Calculated properties

* ordered Ta0.5Nb0.5Te2 (P-6m2, No. 187), (0001) in-plane biaxial strain of +2%, no out-of-plane cell relaxation: rev-vdW-DF2 DOS within ~0.2 eV of E_F 1.005 states/eV per atom, average in-plane stress (σ_xx + σ_yy)/2 (tensile > 0) 2.362 GPa
* ordered In0.5Al0.5Te (R-3m, No. 166): PBE average volume per atom 29 A^3/atom
* GeSi2O6 (C2), +1.6% uniaxial strain along [001]: LDA E_strain 1.062 meV/atom, uniaxial tensile stress (negative in compression) 1.697 GPa
* In2SSe2 (P-3m1, No. 164): PBE+D3(BJ) average volume per atom 25 A^3/atom
* WRuO5 (I4mm, No. 107): HSE06 magnetic moment per atom 0.3 μ_B/atom
* Al5P2As2Sb (R3m): PBE+D3(BJ) formation energy -0.4 eV atom⁻¹
* dibarium nitride (R-3m, No. 166): PBE DOS within ~0.2 eV of E_F 0.613 states/eV per atom, mean Fermi velocity ⟨v_F⟩ 2.806 10⁵ m/s, Drude plasma energy ħω_p averaged over directions 2.076 eV, unscreened plasma energy in the basal plane 2.477 eV, c-axis Drude plasma frequency 0.814 eV, product of resistivity and electron mean free path, averaged over directions 34.38 10⁻¹⁶ Ω m²
* ordered Ge0.5Si0.5O2 (P-3m1, No. 164), at a pressure of 2 GPa: PBE m_e* 0.48 m_e
* TlKTeCl6 (P4_2/mmc, No. 131): LDA lattice constant a 6.904 angstrom, lattice constant c 9.769 angstrom, theoretical density 4.164 g/cm3, mean distance to the closest neighbouring atom 2.725 angstrom, minimum first-shell distance around K 3.453 angstrom, first-shell K bond distance (max.) 3.453 angstrom
* cubic double perovskite Sr2CdWO6 (Fm-3m), at 2 GPa: r2SCAN average volume per atom 14 A^3/atom
* Al2NP (P3m1), +2.4% biaxial strain in the (0001) plane: r2SCAN theoretical band gap 0.1 eV
* AlP (F-43m), on the lattice of AlAs: PBE theoretical band gap 1.8 eV [lab value: unstrained AlP (F-43m): band gap 2.5 eV (4 K, excitonic edge of the indirect gap)]
* CuAu-ordered GaAs0.5P0.5 (P-4m2, No. 115), -1.5% biaxial strain parallel to (001): PBEsol theoretical direct band gap 1.112 eV [lab value: GaAs0.5P0.5 (alloy, F-43m): smallest direct gap 2.04 eV (polycrystal, 1e+17 carriers per cm³, 300 K, electroreflectance)]
* ordered Zr0.25Ti0.75Se2 (P-4m2, No. 115), +2% biaxial strain parallel to (100): PBEsol average volume per atom 23 A^3/atom
* Ga5AlPAs5 (P3m1), +1.5% uniaxial strain along [1-100], other dimensions held: SevenNet-0 (machine-learned potential) E_strain 1.620 meV/atom, uniaxial tensile stress (negative in compression) 1.474 GPa
* ordered In0.5Ga0.25Al0.25N (P3m1, No. 156): PBE theoretical density 5.848 g/cm3, mean distance to the closest neighbouring atom 2.012 angstrom, lattice constant a 3.370 angstrom, lattice constant c 11.04 angstrom, mean distance d_avg of the 4 nearest atoms from the N site 2.069 angstrom